Simulation summary

With PBEsol+DMFT, we obtain for vanadium-site Sb (Sb_V) (next to 1 S and 5 Se) in ordered MoVS₂.₅Se₁.₅ (Pm) (1 in every 4 substituted) a long-time d-shell moment in the paramagnet (maximum over sites) of 0.627 Bohr magnetons and a maximum short-time (τ = 0) d-shell moment of 1.904 Bohr magnetons.
Calculations on Rb₃OI (Pm3̄m) with r2SCAN+D4 yield a calculated maximum bandgap in the neighbourhood of the Fermi energy of 1.029 eV and a calculated energy gap between occupied and unoccupied states of 1.029 eV.
With HSE03, we obtain for the (10-11) surface of Mo3N2 (R-3c) (8.3 Å film) a work function Φ of 4.08 eV.
With MACE-MPA-0 (machine-learned potential), we obtain for Sn-site Ga (Ga_Sn) (next to 1 Ge and 3 Si) in SnGeSi₄ (P3m1) (1 in every 6 substituted) a ΔE_sub of -0.33 eV.
With r2SCAN+SOC, we obtain for Hf₂TiNbSi₈ (C222) a N(E) within ~0.4 eV of EF of 0.253 states/eV per atom.
With r2SCAN+SOC, we obtain for Ta2W3Mo2 (C2/m) a N(E) within ~0.4 eV of EF of 0.514 states/eV per atom.
With r2SCAN, we obtain for a neutral O vacancy (site 1 of 2) in MgV2HfO6 (R3) (40-atom cell) an average displacement of first-nearest-neighbor atoms away from the defect site of -0.020 Å and a largest host-atom relaxation distance of 0.082 Å.
Calculations on the TiAl₃N₄(100) surface (I4/mmm) (6.2 Å thin film) with PBEsol yield a N(E) within ~0.2 eV of EF of 0.387 states/eV per atom.
Calculations on 2H-TaS2 (P63/mmc) with r2SCAN (remark: doubtful: the average over energy may be far from the value at the Fermi level itself, and can even change the other way) yield a N(E) within ~0.2 eV of EF of 0.757 states/eV per atom.
Calculations on the HfPdCuSi₂(100) surface (I4̄m2) (5.6 Å thin film) with r2SCAN yield a N(E) within ~0.2 eV of EF of 0.694 states/eV per atom.
With PBEsol, we obtain for Mn3SnN (Cmcm) a volume of 12.1 Å³ per atom.
With r2SCAN+rVV10, we obtain for a two-dimensional (2D) nanosheet of PdSeICl (P1̄) (2 monolayers) an average nearest-neighbor distance ⟨dNN⟩ of 2.449 Å.
Calculations on Ta4Mo3 (R3m) with HSE06 yield a N(E) within ~0.4 eV of EF of 0.721 states/eV per atom.
With r2SCAN+rVV10, we obtain for Ni2SeTe2 (P-1) (remark: doubtful: it includes the strain energy of another functional's geometry) a ΔHf of -0.16 eV/atom.
With HSE06, we obtain for Cu-site Zn (Zn_Cu) in ordered CuBS₀.₅Se₁.₅ (C2) (1 in every 8 substituted) a ΔE_sub of 1.68 eV.
Calculations on a (010) slab of MgPd₃P (≈8-Å-thick layer with the outermost Mg substituted by Hg, indices in the ordered crystal's lattice basis) with HISS+SOC yield a work function Φ of 4.75 eV.
Calculations on MgZr₄Cu (P4/mmm) with r2SCAN+D3(BJ)+SOC yield a N(E) within ~0.2 eV of EF of 0.714 states/eV per atom.
With r2SCAN, we obtain for As substituting for S (next to 4 Zn) in HgZn2S2Se (R3m) (1 in 8) (remark: doubtful: the moment doesn't fit the electron count, so bands are partly filled on this k-mesh) a total magnetic moment per cell of 0.553 Bohr magnetons and a largest single-site spin moment (m_max) of 0.072 Bohr magnetons.
With r2SCAN, we obtain for RhNiCu₂ (I4̄m2) a calculated electronic band gap of 0.00 eV.
With r2SCAN, we obtain for the BeAg₂SnTe₄(100) surface (I4̄2m) (6.1 Å thin film) a calculated Eg^dir of 0.879 eV.
With BLYP, we obtain for CuTeSe (P2₁3) a N(E) within ~0.4 eV of EF of 0.626 states/eV per atom.
Calculations on Mn3N2 (I4/mmm) with AM05 yield a N(E) within ~0.4 eV of EF of 0.651 states/eV per atom and a largest single-site spin moment (m_max) of 2.559 Bohr magnetons. Measurements on it find an ordered moment of 3.4 μB (for Mn, 11 K, neutron powder diffraction).
With PBEsol, we obtain for NiCu (Pnma) a volume of 10.8 Å³ per atom.
With r2SCAN+SOC, we obtain for ordered HfCuGe₀.₅Si₀.₅Bi (P4̄m2) a N(E) within ~0.4 eV of EF of 0.239 states/eV per atom.